Task: estimate the Boltzmann equation in PET-MAD, on a structure that the potential relaxed and DFT didn't result for Cu2HgO2 (No. 92) (temperature: 300).
Answer: share of the lattice thermal conductivity that is tunnelling between modes at 300 K by the Boltzmann equation in a learned potential 18.77 %, share of the heat-carrying phonons' scattering that is by four-phonon collisions at 300 K by the Boltzmann equation in a learned potential 15.6 %, free path beyond which half of the heat is carried at 300 K by the Boltzmann equation in a learned potential 7.8 nm, lattice thermal conductivity along a at 300 K by the Boltzmann equation in a learned potential 1.40 W/(m K), lattice thermal conductivity along b at 300 K by the Boltzmann equation in a learned potential 1.40 W/(m K) and lattice thermal conductivity along c at 300 K by the Boltzmann equation in a learned potential 2.36 W/(m K)

Q: What does Boltzmann equation in PET-MAD, on a structure that the potential relaxed and DFT didn't give for K3Ag2GaSe4 (P21/c) (temperature: 300)?
A: The share of the lattice thermal conductivity that is tunnelling between modes at 300 K by the Boltzmann equation in a learned potential is 50.37 %, the share of the heat-carrying phonons' scattering that is by four-phonon collisions at 300 K by the Boltzmann equation in a learned potential is 17.2 %, the free path beyond which half of the heat is carried at 300 K by the Boltzmann equation in a learned potential is 7.3 nm, the lattice thermal conductivity along a at 300 K by the Boltzmann equation in a learned potential is 0.31 W/(m K), the lattice thermal conductivity along b at 300 K by the Boltzmann equation in a learned potential is 0.40 W/(m K) and the lattice thermal conductivity along c at 300 K by the Boltzmann equation in a learned potential is 0.30 W/(m K).

Task: estimate the Boltzmann equation in PET-MAD, on a structure that the potential relaxed and DFT didn't result for PtHf2O6 (No. 136) (temperature: 300).
Answer: share of the lattice thermal conductivity that is tunnelling between modes at 300 K by the Boltzmann equation in a learned potential 2.95 %, share of the heat-carrying phonons' scattering that is by four-phonon collisions at 300 K by the Boltzmann equation in a learned potential 5.6 %, free path beyond which half of the heat is carried at 300 K by the Boltzmann equation in a learned potential 61.9 nm, lattice thermal conductivity along a at 300 K by the Boltzmann equation in a learned potential 17.02 W/(m K), lattice thermal conductivity along b at 300 K by the Boltzmann equation in a learned potential 17.02 W/(m K) and lattice thermal conductivity along c at 300 K by the Boltzmann equation in a learned potential 18.17 W/(m K)

Task: estimate the Boltzmann equation in PET-MAD, on a structure that the potential relaxed and DFT didn't result for CuIrO2 (No. 194) (temperature: 300, grain: 50).
Answer: share of the lattice thermal conductivity that is tunnelling between modes at 300 K by the Boltzmann equation in a learned potential 0.89 %, share of the heat-carrying phonons' scattering that is by four-phonon collisions at 300 K by the Boltzmann equation in a learned potential 15.0 %, free path beyond which half of the heat is carried at 300 K by the Boltzmann equation in a learned potential 46.6 nm, lattice thermal conductivity along a at 300 K by the Boltzmann equation in a learned potential 24.41 W/(m K), lattice thermal conductivity along b at 300 K by the Boltzmann equation in a learned potential 24.41 W/(m K) and lattice thermal conductivity along c at 300 K by the Boltzmann equation in a learned potential 19.40 W/(m K)

Q: What does Boltzmann equation in PET-MAD, on a structure that the potential relaxed and DFT didn't give for BiGeAsO6 (No. 149) (temperature: 300)?
A: The share of the lattice thermal conductivity that is tunnelling between modes at 300 K by the Boltzmann equation in a learned potential is 5.17 %, the share of the heat-carrying phonons' scattering that is by four-phonon collisions at 300 K by the Boltzmann equation in a learned potential is 7.8 %, the free path beyond which half of the heat is carried at 300 K by the Boltzmann equation in a learned potential is 10.6 nm, the lattice thermal conductivity along a at 300 K by the Boltzmann equation in a learned potential is 7.67 W/(m K), the lattice thermal conductivity along b at 300 K by the Boltzmann equation in a learned potential is 7.67 W/(m K) and the lattice thermal conductivity along c at 300 K by the Boltzmann equation in a learned potential is 5.40 W/(m K).

Task: estimate the Boltzmann equation in PET-MAD, on a structure that the potential relaxed and DFT didn't result for Ag2MgSiTe4 (I-42m) (temperature: 300).
Answer: share of the lattice thermal conductivity that is tunnelling between modes at 300 K by the Boltzmann equation in a learned potential 4.63 %, share of the heat-carrying phonons' scattering that is by four-phonon collisions at 300 K by the Boltzmann equation in a learned potential 23.3 %, free path beyond which half of the heat is carried at 300 K by the Boltzmann equation in a learned potential 52.5 nm, lattice thermal conductivity along a at 300 K by the Boltzmann equation in a learned potential 1.93 W/(m K), lattice thermal conductivity along b at 300 K by the Boltzmann equation in a learned potential 1.93 W/(m K) and lattice thermal conductivity along c at 300 K by the Boltzmann equation in a learned potential 1.57 W/(m K)

Q: What does Boltzmann equation in PET-MAD, on a structure that the potential relaxed and DFT didn't give for OsGa2 (No. 70) (temperature: 300)?
A: The share of the lattice thermal conductivity that is tunnelling between modes at 300 K by the Boltzmann equation in a learned potential is 3.00 %, the share of the heat-carrying phonons' scattering that is by four-phonon collisions at 300 K by the Boltzmann equation in a learned potential is 7.0 %, the free path beyond which half of the heat is carried at 300 K by the Boltzmann equation in a learned potential is 26.1 nm, the lattice thermal conductivity along a at 300 K by the Boltzmann equation in a learned potential is 6.90 W/(m K), the lattice thermal conductivity along b at 300 K by the Boltzmann equation in a learned potential is 8.00 W/(m K) and the lattice thermal conductivity along c at 300 K by the Boltzmann equation in a learned potential is 10.08 W/(m K).

Q: What does Boltzmann equation in PET-MAD, on a structure that the potential relaxed and DFT didn't give for Ag2AuRhS4 (No. 55) (temperature: 300)?
A: The share of the lattice thermal conductivity that is tunnelling between modes at 300 K by the Boltzmann equation in a learned potential is 1.77 %, the share of the heat-carrying phonons' scattering that is by four-phonon collisions at 300 K by the Boltzmann equation in a learned potential is 11.8 %, the free path beyond which half of the heat is carried at 300 K by the Boltzmann equation in a learned potential is 23.9 nm, the lattice thermal conductivity along a at 300 K by the Boltzmann equation in a learned potential is 4.50 W/(m K), the lattice thermal conductivity along b at 300 K by the Boltzmann equation in a learned potential is 2.73 W/(m K) and the lattice thermal conductivity along c at 300 K by the Boltzmann equation in a learned potential is 10.86 W/(m K).

Q: What does Boltzmann equation in PET-OMat, on a structure that the potential relaxed and DFT didn't give for LiMnF3 (No. 12) (temperature: 300)?
A: The share of the lattice thermal conductivity that is tunnelling between modes at 300 K by the Boltzmann equation in a learned potential is 9.92 %, the share of the heat-carrying phonons' scattering that is by four-phonon collisions at 300 K by the Boltzmann equation in a learned potential is 11.3 %, the free path beyond which half of the heat is carried at 300 K by the Boltzmann equation in a learned potential is 13.3 nm, the lattice thermal conductivity along a at 300 K by the Boltzmann equation in a learned potential is 2.88 W/(m K), the lattice thermal conductivity along b at 300 K by the Boltzmann equation in a learned potential is 6.00 W/(m K) and the lattice thermal conductivity along c at 300 K by the Boltzmann equation in a learned potential is 3.24 W/(m K).

Q: What does Boltzmann equation in PET-MAD, on a structure that the potential relaxed and DFT didn't give for CsLiGa2S2Cl4 (No. 1) (temperature: 300)?
A: The share of the lattice thermal conductivity that is tunnelling between modes at 300 K by the Boltzmann equation in a learned potential is 20.75 %, the share of the heat-carrying phonons' scattering that is by four-phonon collisions at 300 K by the Boltzmann equation in a learned potential is 15.6 %, the free path beyond which half of the heat is carried at 300 K by the Boltzmann equation in a learned potential is 10.7 nm, the lattice thermal conductivity along a at 300 K by the Boltzmann equation in a learned potential is 0.50 W/(m K), the lattice thermal conductivity along b at 300 K by the Boltzmann equation in a learned potential is 0.52 W/(m K) and the lattice thermal conductivity along c at 300 K by the Boltzmann equation in a learned potential is 0.68 W/(m K).

Q: What does Boltzmann equation in PET-MAD, on a structure that the potential relaxed and DFT didn't give for NaAg3Sr6Te14 (P63/mcm) (temperature: 300)?
A: The share of the lattice thermal conductivity that is tunnelling between modes at 300 K by the Boltzmann equation in a learned potential is 44.95 %, the share of the heat-carrying phonons' scattering that is by four-phonon collisions at 300 K by the Boltzmann equation in a learned potential is 10.1 %, the free path beyond which half of the heat is carried at 300 K by the Boltzmann equation in a learned potential is 6.5 nm, the lattice thermal conductivity along a at 300 K by the Boltzmann equation in a learned potential is 0.31 W/(m K), the lattice thermal conductivity along b at 300 K by the Boltzmann equation in a learned potential is 0.31 W/(m K) and the lattice thermal conductivity along c at 300 K by the Boltzmann equation in a learned potential is 0.52 W/(m K).

Task: estimate the Boltzmann equation in PET-MAD, on a structure that the potential relaxed and DFT didn't result for copper aluminium ditelluride (No. 122) (temperature: 300).
Answer: share of the lattice thermal conductivity that is tunnelling between modes at 300 K by the Boltzmann equation in a learned potential 1.15 %, share of the heat-carrying phonons' scattering that is by four-phonon collisions at 300 K by the Boltzmann equation in a learned potential 18.5 %, free path beyond which half of the heat is carried at 300 K by the Boltzmann equation in a learned potential 202.2 nm, lattice thermal conductivity along a at 300 K by the Boltzmann equation in a learned potential 10.70 W/(m K), lattice thermal conductivity along b at 300 K by the Boltzmann equation in a learned potential 10.70 W/(m K) and lattice thermal conductivity along c at 300 K by the Boltzmann equation in a learned potential 10.76 W/(m K)
As measured, it has a thermal conductivity of 0.0325 W/(cm K), or 3.25 W/(m K) (chalcopyrite) and a thermal conductivity of 5.6 W/(m K) (300 K, less the electrons' part).